DFT results

Q: What does DFT-r2SCAN give for NaCaP [P-62m]?
A: The atomic volume is 22.6 A^3/atom.

Q: What does DFT-r2SCAN give for CsSnBrI2 perovskite [P4/mmm] (-1.5% biaxial strain in the (001) plane)?
A: The atomic volume is 44.5 A^3/atom.

Q: What does r2SCAN+D3(BJ) give for ordered PtSSe₀.₅Te₀.₅ [C2/m, no. 12] (under uniaxial strain of -1% in the [010] direction)?
A: The atomic volume is 21.9 A^3/atom.

Task: estimate the DFT-r2SCAN result for NbVLi₂O₆ [Fm3̄m, no. 225].
Answer: atomic volume 11.1 A^3/atom

Q: What does DFT (LDA) give for VMo₃S₂Te₆ [Pmm2, no. 25] ((010) biaxial strain, ε = -1.5%)?
A: The atomic volume is 22.4 A^3/atom.

Task: estimate the PET-OMAD-S (machine-learned potential) result for GaAl2As3 [I-4m2].
Answer: atomic volume 22.9 A^3/atom

Task: estimate the MACE-MPA-0 (machine-learned potential) result for HfTi4N5 [Immm].
Answer: atomic volume 10.1 A^3/atom

Q: What does DFT-PBE give for Ba2ZrTiO6 [P4/mmm]?
A: The atomic volume is 14.1 A^3/atom.

Q: What does GFN1-xTB (tight binding) give for rock-salt TiC ((111) biaxial strain, ε = +3%)?
A: The atomic volume is 10.2 A^3/atom.
When unstrained TiC (Fm-3m) is measured, the volume is 10.13 Å³/atom (diffraction).

Task: estimate the PBEsol+D3 result for CdI2-type MgBr₂.
Answer: atomic volume 25.8 A^3/atom

Task: estimate the DFT-PBEsol result for NiPtFe₂ [Cmmm, no. 65] ((010) biaxial strain, ε = -2%).
Answer: atomic volume 12.0 A^3/atom

Task: estimate the PET-MAD-S 1.6 (machine-learned potential) result for δ-MoN [P63mc].
Answer: atomic volume 10.1 A^3/atom
As measured, MoN (P63mc) has a volume of 10.01 Å³/atom (diffraction).

Task: estimate the CHGNet 0.3.0 (machine-learned potential) result for Sn₂LaKO₆ [P4/mmm, no. 123].
Answer: atomic volume 13.9 A^3/atom

Q: What does PET-OMAD-S (machine-learned potential) give for HgSi₄ [Fmmm, no. 69]?
A: The atomic volume is 18.5 A^3/atom.

Q: What does DFT-PBE give for Co₂Ta₂Ti₂C [I4̄m2, no. 119]?
A: The atomic volume is 13.5 A^3/atom.

Task: estimate the DFT-r2SCAN result for InGaO3 [I4/mcm].
Answer: atomic volume 10.8 A^3/atom
As measured, InGaO3 (P63/mmc) has a volume of 11.42 Å³/atom (diffraction).

Q: What does DFT (LDA) give for trigonal Se [P3₁21, no. 152] (remark: doubtful: it relaxed to a cell whose proportions differ from the given one's by over 8%)?
A: The atomic volume is 22.9 A^3/atom.
In experiments on it, the volume is 26.10 Å³/atom (diffraction).

Task: estimate the rev-vdW-DF2 result for Ge4SSe3 [Pm] (+1.2% biaxial strain in the (001) plane).
Answer: atomic volume 23.3 A^3/atom

Task: estimate the rev-vdW-DF2 result for TaMoPt2Se8 [P-6m2] (+0.8% uniaxial strain along [1-100]).
Answer: atomic volume 21.3 A^3/atom

Task: estimate the MACE-MPA-0 (machine-learned potential) result for ordered Cd₀.₅Hg₀.₅S [R3m, no. 160].
Answer: atomic volume 26.7 A^3/atom

Task: estimate the r2SCAN+D4 result for InBiS₂Te [Imm2, no. 44].
Answer: atomic volume 33.8 A^3/atom

Q: What does SevenNet-l3i5 (machine-learned potential) give for GeSnO3 [Pm-3m]?
A: The atomic volume is 13.1 A^3/atom.

Q: What does MACE-MPA-0 (machine-learned potential) give for defect chalcopyrite Al₂CdS₄?
A: The atomic volume is 23.2 A^3/atom.
As measured, it has a volume of 22.82 Å³/atom (diffraction).

Q: What does PBE+U give for Sr2FeGaO5 [Fmmm]?
A: The atomic volume is 14.1 A^3/atom.